Crystal	Space group	Case	Theory	Remark	Result	measured
MnGa2	I4/mmm, No. 139	-	LDA	-	density of states within about 0.2 eV of the Fermi level 0.553 states/eV per atom; mean Fermi velocity 2.730 10⁵ m/s; spin polarisation near the Fermi level -60.65 %; largest spin moment on one atom 0.923 μB	-
Co2AgCu2In	P3m1, No. 156	-	r2SCAN	-	density of states within about 0.2 eV of the Fermi level 0.819 states/eV per atom; spin polarisation near the Fermi level -60.40 %; largest spin moment on one atom 1.546 μB	-
Y3Ru2In	P4/mmm, No. 123	-	WC	-	density of states within about 0.2 eV of the Fermi level 0.534 states/eV per atom	-
NbMoN2	R-3m, No. 166	at a pressure of 12 GPa	LDA	-	density of states within about 0.2 eV of the Fermi level 0.645 states/eV per atom; mean Fermi velocity 5.487 10⁵ m/s	-
AlWTiHf2N5	Imm2	-1% uniaxial strain along [010]	HLE17	-	density of states within about 0.2 eV of the Fermi level 0.442 states/eV per atom	-
rock-salt ScSb	Fm-3m, No. 225	-	AM05+SOC	-	density of states within about 0.2 eV of the Fermi level 0.189 states/eV per atom	-
YPd	Cmcm, No. 63	-	PBEsol	-	density of states within about 0.2 eV of the Fermi level 0.675 states/eV per atom; mean Fermi velocity 4.671 10⁵ m/s; shear modulus (Hill average) 30.17 GPa; Young's modulus (Hill average) 81.56 GPa; Poisson's ratio (Hill average) 0.352; longitudinal speed of sound in a polycrystal 4.192 km/s	-
CoNiP	P4/nmm, No. 129	+3% (100) biaxial strain, out-of-plane dimension fixed	r2SCAN	doubtful: the average over energy may be far from the value at the Fermi level itself, and can even change the other way	density of states within about 0.2 eV of the Fermi level 0.196 states/eV per atom	-
Ir2CoAl4	P4/mmm, No. 123	-	PBEsol	-	density of states within about 0.2 eV of the Fermi level 0.423 states/eV per atom; spin polarisation near the Fermi level 26.01 %; shear modulus (Hill average) 66.42 GPa; Young's modulus (Hill average) 177.4 GPa; elastic constant C11 293.3 GPa; elastic constant C12 86.11 GPa	-
TaRh2	C2/m, No. 12	-	OFR2	-	density of states within about 0.2 eV of the Fermi level 0.639 states/eV per atom	-
LaMnGe	P4/nmm	-1% uniaxial strain along [001]	PBEsol	-	density of states within about 0.2 eV of the Fermi level 0.843 states/eV per atom; spin polarisation near the Fermi level -71.52 %; largest spin moment on one atom 1.966 μB; magnetocrystalline anisotropy (positive for an easy axis) 0.222 meV/atom; magnetocrystalline anisotropy per volume (positive for an easy axis) 1.746 MJ/m³; orbital moment of the most magnetic element 0.016 μB	unstrained LaMnGe (P4/nmm): ordered moment = 3.58 μB (for Mn, 2 K, neutron powder diffraction)
Ti2Sn	P63/mmc, No. 194	ε = +3% along [11-20], all other strain components zero	rMS-RPBEl	-	density of states within about 0.2 eV of the Fermi level 0.584 states/eV per atom	-
RuCu4Al5	C2/m, No. 12	-	HISS	-	density of states within about 0.2 eV of the Fermi level 0.259 states/eV per atom	-
VNi7Ge2	I4/mmm, No. 139	at a pressure of 6 GPa	HSE06	-	density of states within about 0.2 eV of the Fermi level 0.272 states/eV per atom	-
Pd2Si	P-62m	-1% biaxial strain in the (10-10) plane	r2SCAN	-	density of states within about 0.2 eV of the Fermi level 0.197 states/eV per atom; energy relative to the unstrained cell 1.409 meV/atom; mean in-plane stress, positive in tension -1.739 GPa	-
Gd2B3C2	Cmmm	+1.5% uniaxial strain along [001], other dimensions held	r2SCAN	-	density of states within about 0.2 eV of the Fermi level 0.258 states/eV per atom; spin polarisation near the Fermi level 4.79 %; largest spin moment on one atom 6.846 μB	-
NbWCN	P3m1	at 12 GPa	WC	-	density of states within about 0.2 eV of the Fermi level 0.443 states/eV per atom	-
W4IrPt3	Fmm2, No. 42	-	PBEsol	-	density of states within about 0.2 eV of the Fermi level 0.556 states/eV per atom	-
Ba2CoPtN	P4/mmm	on the lattice of Ca2CoPtN	revTPSS	-	density of states within about 0.2 eV of the Fermi level 0.325 states/eV per atom	-
Ca4CuO5	I4/m, No. 87	fixed Ca4AgO5 cell	SCAN+rVV10	-	density of states within about 0.2 eV of the Fermi level 0.331 states/eV per atom; spin polarisation near the Fermi level -100 %; largest spin moment on one atom 0.581 μB	-
CsRbRuCl4Br2	I-4m2	-	r2SCAN	doubtful: the run may have ended in a false, metastable or unconverged electronic or spin state	density of states within about 0.2 eV of the Fermi level 0.506 states/eV per atom; spin polarisation near the Fermi level -100 %; elastic constant C11 -26.63 GPa; elastic constant C12 58.36 GPa	-
Zr2MnZn	P4/mmm, No. 123	at a pressure of 7.5 GPa	N12-SX	-	density of states within about 0.2 eV of the Fermi level 0.531 states/eV per atom; mean Fermi velocity 5.113 10⁵ m/s	-
FePt2Ni	P4/mmm, No. 123	(001) plane strained biaxially by -1.5%	r²SCAN+SOC	-	density of states within about 0.2 eV of the Fermi level 0.595 states/eV per atom; largest spin moment on one atom 3.417 μB; largest orbital moment on one atom, in size 0.064 μB	-
LuNi5	P6/mmm, No. 191	ε = +3% along [0001], all other strain components zero	r2SCAN	-	density of states within about 0.2 eV of the Fermi level 0.760 states/eV per atom; spin polarisation near the Fermi level -54.75 %; largest spin moment on one atom 0.478 μB	-
TiV4Mo	F-43m	-	AM05	doubtful: the average over energy may be far from the value at the Fermi level itself, and can even change the other way	density of states within about 0.2 eV of the Fermi level 1.614 states/eV per atom	-
Fe7Ni3	C2/m, No. 12	-	GAM	-	density of states within about 0.2 eV of the Fermi level 0.890 states/eV per atom; spin polarisation near the Fermi level -71.27 %; largest spin moment on one atom 2.740 μB	-
YCuPb	P63/mmc, No. 194	-	r²SCAN+rVV10	-	density of states within about 0.2 eV of the Fermi level 0.295 states/eV per atom	-
Pt6ZnSb	P4/mmm, No. 123	(001) plane strained biaxially by +2.4%	LDA (VWN)	-	density of states within about 0.2 eV of the Fermi level 0.585 states/eV per atom	-
Cd3SbI3	Pm-3m, No. 221	-	mTASK	-	density of states within about 0.2 eV of the Fermi level 0.168 states/eV per atom	-
MoCl3	Pm-3m	at 0.5 GPa	SCAN	-	density of states within about 0.2 eV of the Fermi level 1.129 states/eV per atom; mean Fermi velocity 3.660 10⁵ m/s	-
BaNiBi2	Cmcm, No. 63	-	HSE06	-	density of states within about 0.2 eV of the Fermi level 0.269 states/eV per atom	-
Rh2Pt7	P-31m, No. 162	-	LDA	-	density of states within about 0.2 eV of the Fermi level 1.838 states/eV per atom	-